## orthorhombic HfZrV$_2$N$_4$ (hafnium zirconium vanadium nitride) [#65]
PET-OMat-S (machine-learned potential) results
remark: not the ground state; without LO-TO splitting
highest phonon wavenumber at q = 0 (without LO–TO splitting): 657 1/cm

## B3 ZnO, at 6 GPa
PET-OMAD-S (machine-learned potential) results
remark: without LO-TO splitting
highest phonon wavenumber at q = 0 (without LO–TO splitting): 412 1/cm
experimental value: ZnO (P63mc): highest zone-centre phonon = 552 cm⁻¹ (the silent B1 mode, at 10 K, by inelastic neutron scattering, on a single crystal)

## trigonal Rb$_2$PtC$_2$ (rubidium platinum carbide) [#164]
WC results
remark: without LO-TO splitting
highest phonon wavenumber at q = 0 (without LO–TO splitting): 1796 1/cm
experimental value: highest zone-centre phonon = 1833 cm⁻¹ (powder, Raman)

## NiCu2In [F-43m]
MACE-MPA-0 (machine-learned potential) results
remark: without LO-TO splitting
highest phonon wavenumber at q = 0 (without LO–TO splitting): 195 1/cm

## B1 ScN
SevenNet-l3i5 (machine-learned potential) results
remark: without LO-TO splitting
highest phonon wavenumber at q = 0 (without LO–TO splitting): 303 1/cm
experimental value: ScN (Fm-3m): highest zone-centre phonon = 340.7 cm⁻¹ (film, spectroscopic ellipsometry)

## anti-CdI2-type Ag$_2$O
PET-OMAD-S (machine-learned potential) results
remark: without LO-TO splitting
highest phonon wavenumber at q = 0 (without LO–TO splitting): 304 1/cm
experimental value: Ag2O (Pn-3m): highest zone-centre phonon = 540 cm⁻¹ (powder, 300 K, far-infrared absorption)

## cubic CdSe [#216], +0.8% biaxial strain in the (111) plane
PBEsol results
remark: without LO-TO splitting
highest phonon wavenumber at q = 0 (without LO–TO splitting): 166 1/cm
experimental value: unstrained CdSe (zincblende, F-43m): zone-centre TO phonon = 169 cm⁻¹ (300 K)

## hexagonal intermetallic Ru$_3$Ni [#187]
PET-OMAD-S (machine-learned potential) results
remark: without LO-TO splitting
highest phonon wavenumber at q = 0 (without LO–TO splitting): 268 1/cm